First-principles data

MgC2 (space group P42/mnm), +1.6% biaxial strain in the (110) plane, other dimensions held
functional: PBEsol
remark: without LO-TO splitting
highest phonon wavenumber at q = 0 (without LO–TO splitting): 1946 cm^-1

AgCuIn2Te4 (space group I-42m)
functional: N12
remark: without LO-TO splitting
highest phonon wavenumber at q = 0 (without LO–TO splitting): 171 cm^-1

Ga3NPAs (space group P3m1, #156)
functional: PET-OMat-S (machine-learned potential)
remark: without LO-TO splitting
highest phonon wavenumber at q = 0 (without LO–TO splitting): 535 cm^-1

ZrAgGa2 (space group P4/mmm, #123), P = 6 GPa
functional: r2SCAN
remark: without LO-TO splitting
highest phonon wavenumber at q = 0 (without LO–TO splitting): 242 cm^-1

ordered Zr0.5Ti0.5Cu2In (space group P4/mmm, #123)
functional: PET-OMat-S (machine-learned potential)
remark: without LO-TO splitting
highest phonon wavenumber at q = 0 (without LO–TO splitting): 223 cm^-1

LiAgO2 (space group C2/c)
functional: SevenNet-l3i5 (machine-learned potential)
remark: without LO-TO splitting
highest phonon wavenumber at q = 0 (without LO–TO splitting): 549 cm^-1

Li4Cu (space group I4/mmm, #139)
functional: HSE06
remark: without LO-TO splitting
highest phonon wavenumber at q = 0 (without LO–TO splitting): 329 cm^-1

Lu2O2Te (space group P-3m1, #164)
functional: r2SCAN
remark: without LO-TO splitting
highest phonon wavenumber at q = 0 (without LO–TO splitting): 479 cm^-1

GeSb2Te4 (space group R3m), +2% uniaxial strain along [11-20]
functional: r2SCAN+rVV10
remark: without LO-TO splitting
highest phonon wavenumber at q = 0 (without LO–TO splitting): 183 cm^-1
experiment: GeSb2Te4 (alloy, R-3m): highest zone-centre phonon 172.5 cm⁻¹ (film, Raman scattering at 633 nm)

Cu2ZnGeTe4 (space group I-4, #82), biaxially strained by +0.5% in the (110) plane
functional: r2SCAN
remark: without LO-TO splitting
highest phonon wavenumber at q = 0 (without LO–TO splitting): 212 cm^-1

RbO3Cl (space group R3m, #160)
functional: r2SCAN
remark: without LO-TO splitting
highest phonon wavenumber at q = 0 (without LO–TO splitting): 911 cm^-1

ordered Hg0.4Cd0.6S0.8Se0.2 (space group R3m, #160)
functional: PET-OMat-S (machine-learned potential)
remark: without LO-TO splitting
highest phonon wavenumber at q = 0 (without LO–TO splitting): 274 cm^-1